DFT results

When SnSiO4 in F-43m is calculated with SevenNet-l3i5 (machine-learned potential) (remark: without LO-TO splitting), the highest Γ-point phonon frequency is 1042 cm-1.

When wurtzite ZnSe in P6_3mc (+2.4% biaxial (10-10) strain at constant perpendicular cell length) is calculated with PET-OMAD-S (machine-learned potential) (remark: without LO-TO splitting), the highest Γ-point phonon frequency is 196 cm-1. In the lab, unstrained ZnSe (zinc blende, F-43m) shows a highest zone-centre phonon of 205 cm⁻¹ (powder, 300 K, Raman scattering).

We ran vdW-DF-cx on HfTe2 in P-3m1 (remark: without LO-TO splitting) and found that its highest Γ-point phonon frequency is 183 cm-1.

When YScN2 in P4/mmm is calculated with PBE (remark: without LO-TO splitting), the highest Γ-point phonon frequency is 512 cm-1.

We ran PBE+D3(BJ) on 1T-NbSe2 in P-3m1 ((0001) in-plane biaxial strain of -1%) (remark: without LO-TO splitting) and found that its highest Γ-point phonon frequency is 315 cm-1.

We ran PBE on TaNb3As2Sb2 in Cm (remark: without LO-TO splitting) and found that its highest Γ-point phonon frequency is 261 cm-1.

We ran PET-OMat-S (machine-learned potential) on Ca3SbN in Pm-3m (-1% uniaxial strain along [110]) (remark: without LO-TO splitting) and found that its highest Γ-point phonon frequency is 319 cm-1.

When NiZnSn2 in P-3m1 (-2% biaxial strain in the (0001) plane) is calculated with LDA (remark: without LO-TO splitting), the highest Γ-point phonon frequency is 237 cm-1.

We ran PET-OMat-S (machine-learned potential) on ordered Pd2Ge0.5Si0.5 in P-6m2 (remark: without LO-TO splitting) and found that its highest Γ-point phonon frequency is 288 cm-1.

When GaBNP in P3m1 is calculated with PBE+D4 (remark: without LO-TO splitting), the highest Γ-point phonon frequency is 879 cm-1.

We ran PBEsol on AlGaO3 in R3c ((11-20) in-plane biaxial strain of +1%) (remark: without LO-TO splitting) and found that its highest Γ-point phonon frequency is 692 cm-1.

When CsSr2AsCl2 in P-6m2 (+2.25% shear strain between [0001] and [1-100]) is calculated with PBEsol (remark: without LO-TO splitting), the highest Γ-point phonon frequency is 184 cm-1.

We ran PBE on GeSi2N4 in Pm (at 10 GPa) (remark: without LO-TO splitting) and found that its highest Γ-point phonon frequency is 1050 cm-1.

We ran PET-OMAD-S (machine-learned potential) on a free-standing 2D crystal of MoSSe (remark: without LO-TO splitting) and found that its highest Γ-point phonon frequency is 422 cm-1.

When SbAlP2 in R3m is calculated with MACE-MPA-0 (machine-learned potential) (remark: without LO-TO splitting), the highest Γ-point phonon frequency is 380 cm-1.

When GaAlNP in R3m is calculated with r2SCAN (remark: without LO-TO splitting), the highest Γ-point phonon frequency is 560 cm-1.

We ran SevenNet-l3i5 (machine-learned potential) on ordered PbGe0.5Sn0.5 in P3m1 (remark: without LO-TO splitting) and found that its highest Γ-point phonon frequency is 207 cm-1.

When ordered Ga0.5Al0.5As in P-4m2 ((001) in-plane biaxial strain of -4.5%) is calculated with PBEsol (remark: without LO-TO splitting), the highest Γ-point phonon frequency is 414 cm-1.

When InGa2P2As in P3m1 is calculated with GFN1-xTB (tight binding) (remark: without LO-TO splitting), the highest Γ-point phonon frequency is 339 cm-1.

When ZrHf2TiSe8 in C222 is calculated with MACE-MPA-0 (machine-learned potential) (remark: without LO-TO splitting), the highest Γ-point phonon frequency is 202 cm-1.

When ordered Ga0.125In0.875N in Pmm2 is calculated with SevenNet-0 (machine-learned potential) (remark: without LO-TO splitting), the highest Γ-point phonon frequency is 557 cm-1.

We ran optB88-vdW on ZrSSe in P3m1 (+2.4% strain along the [11-20] axis, no transverse cell relaxation) (remark: without LO-TO splitting) and found that its highest Γ-point phonon frequency is 298 cm-1.

We ran PET-OMat-S (machine-learned potential) on NaH in Fm-3m (+2% biaxial (001) strain at constant perpendicular cell length) (remark: without LO-TO splitting) and found that its highest Γ-point phonon frequency is 498 cm-1. When unstrained NaH (Fm-3m) is measured, the highest zone-centre phonon is 500.3 cm⁻¹ (powder, zone-centre TO phonon).

When Pb2ScNbO6 in P4/mmm is calculated with SevenNet-l3i5 (machine-learned potential) (remark: without LO-TO splitting), the highest Γ-point phonon frequency is 713 cm-1.